Calculated properties

Y3Bi2Se (Immm) by r²SCAN+rVV10 => real relative permittivity (n² − k²) at 633 nm 10, imaginary relative permittivity (2nk) at 633 nm 8.1
olivine lithium iron arsenate by r²SCAN+U => E_hull 7 meV per atom, density 4.27 g/cc
Mg2Rh5ZnSi2 (P4/mbm) by DFT-r2SCAN => ΔE_f -0.73 eV atom⁻¹
C6H4O4N2·2H2O (P-1) by r²SCAN+rVV10 => average volume per atom 8.5 Å³ per atom [experiment: volume = 9.38 Å³/atom (293 K, diffraction)]
LaMnNiSi2 (I-4m2) by DFT-r2SCAN => average spin moment m_s per Mn site including the moments it induces 3.99 Bohr magnetons
HfMn4Ga (F-43m) by DFT-r2SCAN => plasma energy ħω_p 2.00 eV, RMS Fermi velocity 1.95 ×10⁵ m/s, interconnect figure of merit ρλ 26.8 ×10⁻¹⁶ Ω m²
Tl2CdGeTe4 (I-42m) by r²SCAN + SOC => r2SCAN+SOC band gap 0.41 eV
BaCaN (R3m) by r²SCAN+rVV10 => mean Bader effective charge Q_B of Ba 1.04 e, mean Bader effective charge Q_B of Ca 0.91 e, mean Bader effective charge Q_B of N -1.94 e